PBEsol predicts that monoclinic PbZrP2O8 in C2/m, no. 12 (lattice fixed to that of BaZrP2O8) (remark: doubtful) has a hole mass (harmonic mean over directions) of 3.189 m_e. HLE16 predicts that monoclinic InSeO3Cl in P21/m, no. 11 has a calculated band gap of 3.13 eV. PBEsol gives tetragonal Fe3Pt2Pd in P4/mmm, no. 123 (spin-parallel state) a magnetic moment of 1.60 μB/atom. HSE06 predicts that orthorhombic MgHg3Se3Te in Amm2, no. 38 has a calculated smallest direct gap of 0.429 eV and a hole mass (harmonic mean over directions) of 0.111 m_e. AM05 predicts that monoclinic Y5HfN6 in C2/m, no. 12 (pressurized to 15 GPa) has a density of states within about 0.4 eV of the Fermi level of 0.116 states/eV per atom. SevenNet-0+D3(BJ) (machine-learned potential) predicts that Cu2MnHfS4 in Fmm2 has a formation energy of -0.78 eV/atom. LDA gives 4H-GeC (-4.5% axial strain in the [0001] direction) an electron effective mass of 0.34 m_e. r2SCAN gives MnRh2WO8 in Cmmm (-2.4% biaxial strain in the (100) plane) a longest distance from W to its first shell of neighbours of 1.926 Å and a strain normal to the (100) plane of 1.111 %. PBEsol predicts that B19 WIr in Pmma (+1.12% shear strain between [001] and [100]) has a density of states within about 0.2 eV of the Fermi level of 0.611 states/eV per atom, a mean Fermi velocity of 5.534 10⁵ m/s, an energy relative to the unstrained cell of 1.076 meV/atom and a shear stress of 2.094 GPa. HSE06 predicts that InBiS2 in C2/m (at 1.5 GPa) has a calculated band gap of 0.00 eV. PET-OMAD-S (machine-learned potential) gives hexagonal Mg2Ag3Cd3 in P-6m2, no. 187 (+1.6% strain along [1-100], no Poisson relaxation) an energy relative to the unstrained cell of 1.511 meV/atom and a uniaxial stress, positive in tension of 1.625 GPa. rMS-RPBEl predicts that HfPdSb in P-62m (-0.5% biaxial strain in the (0001) plane) has a density of states within about 0.2 eV of the Fermi level of 0.739 states/eV per atom, an energy relative to the unstrained cell of 0.547 meV/atom and a mean in-plane stress, positive in tension of -0.769 GPa. PBEsol gives rhombohedral V6Pt7 in R-3m, no. 166 a calculated band gap of 0.00 eV. r2SCAN gives tetragonal PdAuCu2In8 in I4/mmm, no. 139 a density of states within about 0.4 eV of the Fermi level of 0.348 states/eV per atom. EV93 predicts that orthorhombic BaCaAl4Se4Te4 in C222, no. 21 (+1.5% strain along [010], no Poisson relaxation) has an electron effective mass of 0.48 m_e. PBEsol predicts that rhombohedral TaVCo3Cu in R3m, no. 160 has a formation energy of -0.05 eV/atom. PBEsol predicts that simple cubic Si (ε_biax = +1.5% in the (001) plane) (remark: doubtful: the k-mesh, or the interpolation on it, may be too coarse) has a volume of 16.4 Å³/atom. Experimentally, unstrained Si (Fd-3m) has a volume of 20.02 Å³/atom (298 K, diffraction). SCAN+rVV10 gives trigonal TiSnPtSe6 in P312, no. 149 (pressurized to 4 GPa) a volume of 21.8 Å³/atom. MACE-MPA-0 (machine-learned potential) gives tetragonal AuGaSnSe4 in I-4, no. 82 an elastic constant C44 of 17.61 GPa, a Poisson's ratio (Hill average) of 0.302, a longitudinal speed of sound in a polycrystal of 2.803 km/s, a transverse speed of sound in a polycrystal of 1.493 km/s and an elastic Debye temperature of 164.3 K. PBEsol gives tetragonal BaSrCo4C4 in I422, no. 97 a density of states within about 0.2 eV of the Fermi level of 0.530 states/eV per atom. mBEEF gives monoclinic C3H3BrN2S3 in P21/m, no. 11 a calculated band gap of 1.88 eV. vdW-DF-C09 predicts that C6H8N2O2S in P21/c (remark: doubtful) has a hole mass (harmonic mean over directions) of 4.059 m_e. r2SCAN gives cubic GdAg2In in Pm-3m, no. 221 a calculated band gap of 0.00 eV. PBEsol gives rhombohedral In4Ga3P3As4 in R3m, no. 160 (pressurized to 4.5 GPa) a volume of 23.2 Å³/atom. MS1 predicts that orthorhombic UIrPb2 in Immm, no. 71 has a density of states within about 0.4 eV of the Fermi level of 0.995 states/eV per atom, a spin polarisation near the Fermi level of 30.00 % and a largest spin moment on one atom of 2.815 μB. r2SCAN+rVV10 gives TaSn4S6Se4 in P3m1 a density of states within about 0.4 eV of the Fermi level of 0.173 states/eV per atom. r2SCAN predicts that rhombohedral BaCu4As2 in R-3m, no. 166 (ε_biax = -1.6% in the (0001) plane) has a volume of 17.5 Å³/atom. As measured, unstrained BaCu4As2 (R-3m) has a volume of 18.09 Å³/atom (diffraction). r2SCAN gives Ta3W2Mo3 in Pmmm (-1% biaxial strain in the (001) plane) a longest distance from Mo to its first shell of neighbours of 2.783 Å and a strain normal to the (001) plane of 0.813 %. PET-MAD-S 1.6 (machine-learned potential) predicts that hexagonal NbAuGa in P63/mmc, no. 194 has an elastic constant C44 of 70.70 GPa, a Poisson's ratio (Hill average) of 0.330, a longitudinal speed of sound in a polycrystal of 4.700 km/s, a transverse speed of sound in a polycrystal of 2.368 km/s and an elastic Debye temperature of 309.2 K. rev-vdW-DF2 predicts that trigonal SnBi4S7 in P-3m1, no. 164 has a formation energy of -0.49 eV/atom. PBEsol+D3 predicts that SrGeF in R-3m has a calculated smallest direct gap of 0.670 eV. r2SCAN gives monoclinic CaRu2S5O in Cm, no. 8 (-1% axial strain in the [100] direction) a density of states within about 0.2 eV of the Fermi level of 0.379 states/eV per atom, an energy relative to the unstrained cell of 0.642 meV/atom and a uniaxial stress, positive in tension of -1.155 GPa.